Calculated properties

When a Fe<sub>2</sub>PdPt(110) slab in Pmmm (8.7-Å-thick slab) is calculated with DFT (PBE) (remark: doubtful), the spin polarization near the Fermi level is -56.37 %.

We ran DFT (PBEsol) on β-tungsten diphosphide and found that its formation energy is -0.5 eV/atom.

We ran DFT (PBEsol) on a dibarium nitride(11-20) slab in R-3m (9.8-Å-thick slab) and found that its electronic density of states near the Fermi level (within about 0.2 eV) is 0.450 states/eV per atom.

When the (010) surface of In5P3As2 in Cm (8.6 Å film) is calculated with DFT (PBE), the E<sub>vac</sub> − E<sub>CBM</sub> is 4.1 eV.

When a V<sub>Hf</sub><sup>0</sup> center in HfMo<sub>2</sub>Si<sub>2</sub>Zr in Pmc2<sub>1</sub> (simulation box of 24 atoms) is calculated with r2SCAN meta-GGA, the electronic density of states near the Fermi level (within about 0.4 eV) is 0.371 states/eV per atom.

When a cubic GaMo<sub>4</sub>Se<sub>8</sub>(001) slab (10.1-Å-thick slab) is calculated with DFT (PBEsol), the net magnetization is 0.1 μ_B/atom.

When a tetragonal diiron arsenide(100) slab in P4/nmm (3.7-Å-thick slab) is calculated with DFT-LDA, the work function is 4.7 eV.

When a lithium hexafluorotitanate(001) slab in P4<sub>2</sub>/mnm (8.9-Å-thick slab) is calculated with DFT (PBEsol), the ionization potential (IP) is 8.4 eV.

When a V<sub>Ge</sub><sup>0</sup> center in beta-germanium(IV) nitride in P6<sub>3</sub>/m (simulation box of 28 atoms) is calculated with DFT-LDA, the theoretical largest eigenvalue gap in the neighborhood of the Fermi level is 1.659 eV and the theoretical E<sub>LUMO</sub> − E<sub>HOMO</sub> is 0.000 eV.

When a V<sub>In</sub><sup>0</sup> center in AlInO<sub>3</sub> in R32 (simulation box of 40 atoms) is calculated with DFT (PBEsol), the net μ<sub>spin</sub> per cell is 3 Bohr magnetons and the maximum site-projected spin moment is 0.369 Bohr magnetons.

When a N<sub>O</sub> center (next to 3 Ga) in AlGaO<sub>3</sub> in Cm (5.56% N doping) is calculated with DFT (PBEsol), the theoretical largest eigenvalue gap in the neighborhood of the Fermi level is 2.113 eV and the theoretical E<sub>LUMO</sub> − E<sub>HOMO</sub> is 0.989 eV. In the lab, AlGaO3 (alloy, R-3c) shows a band gap of 6.45 eV (film, XPS energy-loss onset).

When the (010) surface of SnGeTe2 in Cm (8.6 Å film) is calculated with HSE06 hybrid DFT, the theoretical direct band gap is 0.928 eV.

When GeGaSbTe4 in R3m is calculated with rev-vdW-DF2, the volume is 29 Å³ per atom.

We ran DFT-LDA on an IrPtSi<sub>2</sub>(100) slab in Pmn2<sub>1</sub> (7.1-Å-thick slab) and found that its E<sub>surf</sub> is 2.3 J/m2.

We ran HSE06 hybrid DFT on the (10-10) surface of wurtzite BP in P63mc (5.5 Å film) and found that its theoretical energy band gap is 1.7 eV. When bulk BP (adamantine, F-43m) is measured, the band gap is 2.0 eV (300 K).

We ran WC on a Ni<sub>4</sub>TiW(100) slab in C2/m (7.8-Å-thick slab) and found that its electronic density of states near the Fermi level (within about 0.2 eV) is 1.139 states/eV per atom.

We ran HSE06 hybrid DFT on a hafnium zirconate(010) slab in P2<sub>1</sub>/m (5.4-Å-thick slab) (remark: doubtful: the cell's symmetry or starting geometry may have kept it from a lower structure) and found that its theoretical direct band gap is 4.365 eV.

We ran WC on a Cl<sub>6</sub>CsKSn(110) slab in F-43m (7.4-Å-thick slab) and found that its theoretical direct band gap is 2.692 eV.

We ran MACE-MPA-0 (machine-learned potential) on molybdenum mononitride in P6<sub>3</sub>/mmc and found that its formation energy is -0.4 eV/atom. When MoN (phase not stated) is measured, the formation enthalpy is -17 kcal/mol, or -0.369 eV/atom.

We ran DFT (PBEsol) on the (11-20) surface of wurtzite CdO in P63mc (5.5 Å film) and found that its E<sub>surf</sub> is 0.9 J/m2. In experiments on CdO (Fm-3m), the mean surface energy is 0.5 J/m² (rough surface enthalpy from heat of dissolution of powder, heat of solution calorimetry).

When an AsGa<sub>2</sub>P<sub>2</sub>Sb(100) slab in Imm2 (3.9-Å-thick slab) is calculated with DFT (PBEsol) (remark: doubtful: the gap is so narrow that the bands may be crossed or inverted), the theoretical direct band gap is 0.148 eV.

When a CrSi<sub>4</sub>W(100) slab in C2/m (7.7-Å-thick slab) is calculated with SevenNet-l3i5 (machine-learned potential), the E<sub>surf</sub> is 1.6 J/m2.

We ran DFT (PBEsol) on the (100) surface of TaNiSi2 in Pmn21 (4.1 Å film) (remark: doubtful: it includes the strain energy of another functional's geometry) and found that its E<sub>surf</sub> is 1.7 J/m2.

When NbO<sub>8</sub>TaTiV in Pm is calculated with DFT (PBEsol), the formation energy is -2.8 eV/atom.